Calculated properties

At the PBE0 level, MgVI4 [No. 166] (+2.4% [11-20] uniaxial strain) shows a net magnetic moment μ of 0.50 μ_B/atom.

At the DFT-r2SCAN level, delafossite LaCuO2 (remark: without LO-TO splitting) shows a maximum zone-center phonon frequency (no LO-TO splitting) of 652 cm⁻¹. In experiments on LaCuO2 (R-3m), the highest zone-centre phonon is 652 cm⁻¹ (3-layer polytype, powder, Raman).